DFT results

Hf3Ta3In2 (I4mm)
functional: r²SCAN
D_calc: 13.41 g/cm³
average nearest-neighbour interatomic distance: 2.923 angstrom
a-axis lattice constant: 4.936 angstrom
unit-cell parameter c: 13.29 angstrom
mean bond length between the Hf site and its 9 nearest neighbours: 2.999 angstrom

Ba3Al2O6 (I4/mmm)
functional: HSE06
calculated minimum direct band gap: 3.070 eV

ordered Sc0.5Ga0.5N (P3m1), under 3 GPa
functional: PET-MAD-S 1.6 (machine-learned potential)
cell volume per atom: 12.6 Å3/atom

ordered InAs0.5Sb0.5 (Pmn21)
functional: HSE06
remark: doubtful: it includes the strain energy of another functional's geometry
E − E(Pmc21 ordering): 4.173 meV/atom

HfNb2WC4 (R3m)
functional: PBEsol+DMFT
maximum long-time d-shell magnetic moment in the paramagnetic phase: 0.052 μ_B
largest instantaneous d-shell magnetic moment: 1.653 μ_B
quasiparticle mass enhancement: 1.032

AlN (R3m)
functional: MACE-MPA-0 (machine-learned potential)
cell volume per atom: 10.7 Å3/atom
measured: AlN (P63mc): volume 10.43 Å³/atom (diffraction)

Ba2IrPtSe6 (Fm-3m), under 4 GPa
functional: r²SCAN
cell volume per atom: 24.5 Å3/atom

Hf2CoSi2 (C2/m), under biaxial strain of +1.5% in the (001) plane
functional: GGA-PBEsol
electronic density of states near the Fermi level (within about 0.2 eV): 0.650 states/eV per atom
elastic strain energy: 7.499 meV/atom
average in-plane normal stress (+ tensile, − compressive): 5.191 GPa